thenardite-type Cd2SiO4 by SCAN, Reuss's bound, as under hydrostatic pressure => compression modulus 123 GPa [expt.: bulk modulus = 119.2 GPa (single crystal, 298 K, single-crystal X-ray diffraction in a diamond-anvil cell to 9.51 GPa)]
melilite-type Ca2MgSi2O7 by rVV10 => compression modulus 93 GPa [expt.: bulk modulus = 93.5 GPa (powder, synchrotron X-ray diffraction)]
rhombohedral B4C (R-3m) by optB88-vdW => compression modulus 225 GPa [expt.: bulk modulus = 247 GPa]
zircon-type HoPO4 by revTPSS, Reuss's bound, as under hydrostatic pressure => compression modulus 141 GPa [expt.: bulk modulus = 152 GPa (zircon, single crystal, 300 K, high-pressure single-crystal XRD)]